Simulation summary

With MACE-MPA-0 (machine-learned potential), we obtain for Al4B4P5As3 in P3m1 a bulk modulus K of 96 GPa.
Calculations on In2PBr in P-6m2 (on the lattice of In2PCl) with rev-vdW-DF2 yield a mean NN distance of 2.726 Å and an average distance from the Br site to its 3 nearest neighbors of 2.963 Å.
With vdW-DF-cx, we obtain for K5CuSb2 (potassium copper antimonide) in R-3m (+2.4% biaxial (0001) strain at constant perpendicular cell length) an average electron effective mass of 0.19 m_e.
With PBE, we obtain for 2H-ZnS a G_Hill of 32.54 GPa, an E_Hill of 84.16 GPa, a c11 of 115.3 GPa, a c12 of 51.56 GPa and a c13 of 36.53 GPa. Measurements on it find a shear modulus of 33.3 GPa (single crystal), a Young's modulus of 87.3 GPa (single crystal), a C11 of 131.2 GPa, a C12 of 66.3 GPa and a C13 of 50.9 GPa.
With PBEsol, we obtain for ordered Cd0.4Zn0.6S0.6Te0.4 in R3m (biaxially strained by +1% in the (11-20) plane) an E(ε) − E(0) of 1.125 meV per atom and an average in-plane stress (tensile positive) of 0.896 GPa.
Calculations on Sr2SnTiO6 (strontium tin titanium oxide) in P4/mmm with MACE-MPA-0 (machine-learned potential) yield a formation enthalpy of -2.8 eV per atom.
Calculations on ordered Sr0.5Ca0.5MnO3 in P4/mmm with r²SCAN (remark: not the ground state; doubtful) yield a mean density of states in a window of roughly ±0.2 eV centred on EF of 0.082 states/eV per atom and a near-EF spin polarization of -26.53 %.
With PBEsol, we obtain for La5N4Sb in C2/m a mean density of states in a window of roughly ±0.2 eV centred on EF of 0.190 states/eV per atom.
Calculations on CdHgZnSe3 (cadmium mercury zinc selenide) in P3m1 with MACE-MPA-0 (machine-learned potential) yield a formation enthalpy of -0.5 eV per atom.
With PBEsol, we obtain for GaSb (gallium antimonide) an empirically predicted hardness HV of 4.686 GPa, a longitudinal acoustic velocity (polycrystalline average) of 4.100 km/s, a polycrystalline transverse sound velocity of 2.362 km/s and a ΘD (elastic) of 255.4 K. When it is measured, the Knoop hardness is 4.4 GPa, the longitudinal speed of sound is 4.26 km/s (298 K), the transverse speed of sound is 2.52 km/s and the Debye temperature is 266 K (zincblende, 300 K).
Calculations on intermetallic Na2MgSn in P63/mmc with PBEsol yield a frequency of the lowest Γ-point optical mode (negative values denote imaginary frequencies) of 48.01 cm^-1.
Calculations on MgSiO3 in C2/m with MACE-MPA-0 (machine-learned potential) yield a bulk modulus K of 124 GPa. In the lab, MgSiO3 (perovskite) shows a bulk modulus of 253 GPa (adiabatic, aggregate average, Brillouin spectroscopy).
Calculations on NiSnO3 (nickel tin oxide) in R-3 with PBE yield a magnetic moment per atom of 0.0 μB per atom.
Calculations on a freestanding sheet of ordered Zn0.5Hg0.5Br2 with PBEsol yield an a of 3.856 Å, a cell parameter along the b axis of 6.774 Å, a mean NN distance of 2.646 Å, a thickness between the outermost atoms of 3.103 Å, a min. Zn–1NN distance of 2.598 Å and a longest Zn–neighbour distance in the first coordination sphere of 2.642 Å.
With PET-OMat-S (machine-learned potential), we obtain for ordered SnTiS0.5Se3.5 in P3m1 (remark: doubtful: it includes the strain energy of another functional's geometry) a formation enthalpy of -0.7 eV per atom.
Calculations on Cs2NaFeF6 (cesium sodium iron fluoride) in Fm-3m (biaxially strained by -4.5% in the (001) plane) with LDA yield a maximum local spin moment of 3.869 Bohr magnetons.
Calculations on SrMgTe4 (strontium magnesium telluride) in P21/c with PBE (remark: doubtful) yield an average electron effective mass of 0.53 m_e.
Calculations on beta-V2N in P-31m with PBE yield a formation enthalpy of -1.1 eV per atom. When it is measured, the formation enthalpy is -264.5 kJ/mol (298 K).
With LDA, we obtain for PtWS2Te2 in P3m1 an atomic volume of 20 A^3/atom.
Calculations on Sc2MnGeTe5 in P3m1 with PBEsol (remark: doubtful: it includes the strain energy of another functional's geometry) yield a formation enthalpy of -0.7 eV per atom.
Calculations on TlI3 in I4/mmm with PBE+D3(BJ) yield a theoretical density of 6.263 g/cm3, a mean NN distance of 3.283 Å, an a of 4.642 Å, a unit-cell parameter c of 14.39 Å and an average distance from the Tl site to its 4 nearest neighbors of 3.283 Å.
Calculations on Si8Ge7C in F-43m with GFN1-xTB (tight binding) yield an atomic volume of 21 A^3/atom.
With PBE+D3(BJ), we obtain for Nb2S3Se in P-6m2 (P-6m2 order with 20% unlike pairs) a relative energy vs. the P-6m2 ordering with 15% heteroatomic pairs of -4.019 meV per atom.
With GW (G0W0 from PBE), we obtain for ordered Ge0.25Si0.75 in P-4m2 a computed band gap of 0.9 eV.
Calculations on intermetallic Nb6GaPb in Pm-3 with revPBE yield a computed band gap of 0.0 eV.
Calculations on 21R-SiC in R3m (+1.6% biaxial strain in the (0001) plane) with PET-OMat-S (machine-learned potential) yield an atomic volume of 11 A^3/atom. In experiments on unstrained SiC (P3m1), the volume is 10.35 Å³/atom (diffraction).
Calculations on ordered Ge0.5Si0.5O2 in Imm2 with PBEsol yield an atomic volume of 19 A^3/atom.
Calculations on rutile RhO2 with PBE yield a mean density of states in a window of roughly ±0.2 eV centred on EF of 0.654 states/eV per atom.
Calculations on Ga5AlNAs5 in Pm with PET-OMat-S (machine-learned potential) yield a formation enthalpy of -0.3 eV per atom.
With LDA, we obtain for ordered Al0.6Ga0.4P0.6Sb0.4 in R3m a formation enthalpy of -0.3 eV per atom.
With PBE, we obtain for ordered PbS0.2Se0.8 in Immm (uniaxially strained by +2.4% along [001]) an average electron effective mass of 0.14 m_e.
With PBE, we obtain for Ta3VS10 (tantalum vanadium sulfide) in Pmm2 an atomic volume of 22 A^3/atom.